Calculated properties

monoclinic CdBe2Se3 (space group Cc, #9)
functional: r²SCAN
volume: 20.5 Å³ per atom

monoclinic As2Cl(10-1) slab (space group C2/m, #12)
functional: r2SCAN+rVV10
surface energy: 0.15 J/m²

CsK(OH)2 (space group I4/mcm)
functional: r2SCAN+rVV10
density: 3.51 g/cm³
energy above competing phases: 35 meV/atom
cohesive energy: 3.45 eV/atom

orthorhombic TiVO4 (space group C2221, #20)
functional: G0W0 from HSE06
least direct gap within one spin by G0W0 from HSE06: 1.62 eV
splitting of the conduction edge between the spins by G0W0 from HSE06: 0.64 eV
band gap by G0W0 from HSE06: 1.62 eV
splitting of the valence edge between the spins by G0W0 from HSE06: 1.59 eV

Ga3AlN4 (space group Pm)
functional: GW (G0W0 from HSE06)
calculated band gap: 4.43 eV
experimental value: Ga3AlN4 (alloy, P63mc): band gap = 3.95 eV (film, 106 nm, 300 K, spectroscopic ellipsometry)

monoclinic AgIn3Sb2Te2 (space group C2, #5)
functional: r2SCAN+rVV10
density: 5.77 g/cm³
energy above competing phases: 33 meV/atom
cohesive energy: 2.93 eV/atom

chalcopyrite BeSnAs2(102) slab (space group I-42d, #122)
functional: r²SCAN
surface energy: 0.87 J/m²

orthorhombic HfMoAl (space group Amm2, #38)
functional: r²SCAN
net moment: 0.00 μB per atom

orthorhombic LaNi (space group Cmcm, #63)
functional: r²SCAN
net moment: 0.00 μB per atom

monoclinic KCr3O8 (space group C2/m, #12)
functional: HSE
net moment: 0.00 μB per atom

K2Te3 (space group Pnma)
functional: diffusion Monte Carlo on cohesion (with LDA's fixed nodes, against r2SCAN+rVV10)
correction by diffusion Monte Carlo to the cohesive energy: -0.08 eV per atom

Sc6Ni2In (space group Immm)
functional: r²SCAN
density: 4.52 g/cm³
energy above competing phases: -1 meV/atom
cohesive energy: 4.37 eV/atom
states at Fermi level: 0.94 per eV per atom

trigonal Fe4CoGa (space group P3m1, #156)
functional: r²SCAN
density: 8.15 g/cm³
energy above competing phases: 47 meV/atom
cohesive energy: 4.48 eV/atom
states at Fermi level: 0.55 per eV per atom

Li4Ni3Ti3Sb2O16 (space group C2/m)
functional: r2SCAN+U
net moment: 0.00 μB per atom

tetragonal NiGa2(103) slab (space group I4/mmm, #139), treated as non-magnetic
functional: r2SCAN+rVV10
surface energy: 1.65 J/m²

orthorhombic Hf2ZrNi4Si4 (space group Immm, #71), temperature: 300
functional: Boltzmann equation in r2SCAN
remark: without scattering by electrons; metallic, and in good metals electrons carry most of the heat; the lattice part leaves out scattering by electrons, so may be too high
mean lattice thermal conductivity at 300 K by the Boltzmann equation in r2SCAN: 13.15 W/(m K)
lattice thermal conductivity in its worst direction at 300 K by the Boltzmann equation in r2SCAN: 10.53 W/(m K)
ratio of the best direction's lattice thermal conductivity to the worst's at 300 K by the Boltzmann equation in r2SCAN: 1.41

orthorhombic Si2BP (space group Pmm2, #25)
functional: HSE
calculated band gap: 0.33 eV

orthorhombic KCuHfS3 (space group Cmcm, #63), gap: HSE06, wavelength: 589, thickness: 500
functional: r2SCAN with independent particles and HSE06's gap, where absorption reaches 1 per μm
remark: by direct transitions alone, 0.07 eV above the indirect gap
photon energy at which absorption reaches 1 per μm: 1.71 eV

tetragonal Fe3Co4Si(101) slab (space group I4/mmm, #139)
functional: r²SCAN
surface energy: 2.75 J/m²

Ag3Zr2F14 (space group C2/m)
functional: r²SCAN
largest atomic moment: 0.61 μB
magnetisation: 0.00 T
lead of parallel spins over the best other order: -42 meV per magnetic atom

tetragonal PbSnTe2(210) slab (space group P4/mmm, #123)
functional: r2SCAN+rVV10
surface energy: 0.38 J/m²

Y6Ga2N (space group Fm-3m)
functional: GGA-PBEsol
energy of formation: -0.68 eV per atom

Ti2VO6 (space group P42/mnm)
functional: r2SCAN+U
calculated band gap: 1.29 eV

tetragonal FeSbO4 (space group I41md, #109)
functional: r2SCAN, at 300 K with vibrations
volume at 300 K with vibrations by r2SCAN: 11.14 Å³ per atom

Mg2PN3 (space group Cmc21), (100) surface
functional: r²SCAN
surface energy: 1.52 J/m²

Cu2CdSiTeS3 (space group Cm)
functional: r²SCAN
net moment: 0.00 μB per atom

Pd5In2Al (space group Pbam)
functional: r²SCAN
net moment: 0.00 μB per atom

orthorhombic MgB4 (space group Pnma, #62)
functional: HSE
calculated least direct gap: 1.08 eV

ZrNb7 (space group R-3m)
functional: the RPA on formation and cohesion (on r2SCAN's orbitals)
cohesive energy by the RPA: 6.79 eV per atom

Ca(SH)2 (space group Pnnm)
functional: diffusion Monte Carlo on cohesion (with LDA's fixed nodes)
cohesive energy by diffusion Monte Carlo: 3.59 eV per atom

cubic Fe13Ge3 (space group Pm-3m, #221)
functional: r²SCAN
remark: not an altermagnet
spin polarisation of a current along its best direction: 0.00 %
largest altermagnetic splitting: 0.00 eV
mean altermagnetic splitting: 0.000 eV

zincblende InAs (space group F-43m, #216)
functional: r2SCAN+rVV10
volume: 28.1 Å³ per atom
experimental value: volume = 27.79 Å³/atom (diffraction)